DFT results

- Ti2AsPSe8 (space group C2/m), -2.4% biaxial strain in the (001) plane: r2SCAN+D3(BJ) lattice parameter a 11.77 Å, lattice parameter b 6.782 Å, unit cell dimension c 8.630 Å, ρ 5.369 g/cm3, nearest-neighbor distance averaged over all atoms 2.505 Å, shortest center-to-vertex distance in the Se coordination polyhedron 2.467 Å
- Rh3Pb2S2 (space group R-3m), +1.6% biaxial strain in the (0001) plane, other dimensions held: TPSS DOS within ~0.2 eV of EF 0.584 states/eV per atom
- carbon dioxide (CO₂) (space group Pbcn, orthorhombic), at a pressure of 3 GPa: rVV10 atomic volume 12.0 A^3/atom; vs expt.: CO2 (Pa-3) at ambient pressure: volume = 14.82 Å³/atom (150 K, diffraction)
- C₂N₂Te₄ (space group P2₁/c, monoclinic): PET-MAD-S 1.6+D3(BJ) (machine-learned potential) atomic volume 29.1 A^3/atom
- YSc₆InN₈ (space group C2/m, monoclinic): r2SCAN+rVV10 average electron effective mass 0.31 m_e
- Ni₂Co₃Ge (space group P-3m1, trigonal): PBEsol formation energy -0.04 eV per atom
- Ga₃B₃N₄As₂ (space group Amm2, orthorhombic): optB88-vdW DOS within ~0.4 eV of EF 0.155 states/eV per atom
- BeZn₄S₃Se₂ (space group R3m, rhombohedral): LAK (remark: doubtful: it includes the strain energy of another functional's geometry) formation energy -0.99 eV per atom
- FrRb₂VTe₄ (space group I-42m, tetragonal), with the lattice vectors of FrRb₂TaTe₄: HSE06 computed minimum vertical band gap 1.582 eV, hole conductivity effective mass (directional harmonic mean) 0.941 m_e
- XeC₂O₄F₂ (space group C2/m, monoclinic): r2SCAN+D3(BJ) (remark: doubtful) hole conductivity effective mass (directional harmonic mean) 4.998 m_e
- Ir₂Ga₅ (space group C2/c, monoclinic): PBEsol DOS within ~0.4 eV of EF 0.196 states/eV per atom
- MnGa2Al6 (space group P-62m), P-62m order with 67% unlike pairs: r2SCAN (remark: not the ground state; doubtful) computed energy gap 0.00 eV
- KYbO₂ (space group R-3m, rhombohedral): DD-RSH-CAM (remark: 4f levels left out) computed minimum vertical band gap 7.225 eV
- BaSc₂HfO₆ (space group P4/mmm, tetragonal): PBEsol atomic volume 12.7 A^3/atom
- ordered In₀.₅Ga₀.₅P₀.₅As₀.₅ (space group Cm, monoclinic): r2SCAN atomic volume 24.2 A^3/atom
- AgAl₂AsSe₂ (space group I-4m2, tetragonal): WC formation energy -0.52 eV per atom
- Li₂CdSiS₂Se₂ (space group Cc, monoclinic), +1.5% biaxial strain parallel to (001): vdW-DF-C09 average electron effective mass 0.22 m_e
- Ta2NiSi3 (space group Fmmm): r2SCAN formation energy -0.19 eV per atom
- TaNbMo14 (space group Cmmm): r2SCAN ρ 10.52 g/cm3, nearest-neighbor distance averaged over all atoms 2.728 Å, lattice parameter a 6.350 Å, lattice parameter b 8.975 Å, unit cell dimension c 8.961 Å, average nearest-neighbor distance at the 8-coordinate Ta site 2.766 Å
- Cs₂KVBr₆ (space group Fm-3m, cubic), ferromagnetic (001) sheets with alternating magnetization: HSE06 computed energy gap 2.69 eV
- Nb₂ZrSe₄Te₂ (space group P-3m1, trigonal): HSE06+D3(BJ) (remark: doubtful: it includes the strain energy of another functional's geometry) formation energy -0.94 eV per atom
- PtTi (space group C2/m, monoclinic): PET-OMAD-S (machine-learned potential) formation energy -0.85 eV per atom
- Sr3WO6 (space group Fm-3m), at 3 GPa: HSE03 computed energy gap 3.97 eV
- zirconium(III) nitride (ZrN) (space group P6₃/mmc, hexagonal): rSCAN DOS within ~0.2 eV of EF 0.211 states/eV per atom
- C₃H₉ISn (space group P2₁/m, monoclinic), at a pressure of 1.5 GPa: PET-OMAD-S+D3(BJ) (machine-learned potential) (remark: without LO-TO splitting) highest-frequency Γ mode without LO–TO splitting 3099 cm-1
- SrSc₂ZrO₆ (space group P4/mmm, tetragonal): HSEsol computed minimum vertical band gap 2.695 eV
- ordered Hg₀.₅Mg₀.₅S₀.₇₅Te₀.₂₅ (space group P4mm, tetragonal), with the lattice vectors of Hg₂Cd₂S₃Te: PBEsol+D3(BJ) DOS within ~0.2 eV of EF 0.182 states/eV per atom
- As₄Se₂S₃ (space group C2/c, monoclinic), uniaxial strain ε = -3.6% along [100]: LDA photon energy at which the absorption coefficient reaches 10 μm⁻¹ 1.540 eV, optical reflectance for 589 nm light 39.95 %, optical constant n at 589 nm 3.860, optical constant n at 193 nm 1.712, absorption index k at 193 nm 1.829
- Zr₂Ti₂Ru₃N₇ (space group R3m, rhombohedral): PET-OMat-S (machine-learned potential) frequency of the lowest Γ-point optical mode (negative values denote imaginary frequencies) 77.38 cm-1
- AgNiI₄ (space group C2, monoclinic): WC magnetic moment 0.00 μ_B/atom
- Zr₃Nb₃N₄O₆ (space group Amm2, orthorhombic): r2SCAN (remark: doubtful: the average over energy may be far from the value at the Fermi level itself, and can even change the other way) DOS within ~0.4 eV of EF 0.350 states/eV per atom
- ordered CaSn₀.₅Si₀.₅P₂ (space group I-4, tetragonal): GLLB-SC hole conductivity effective mass (directional harmonic mean) 0.514 m_e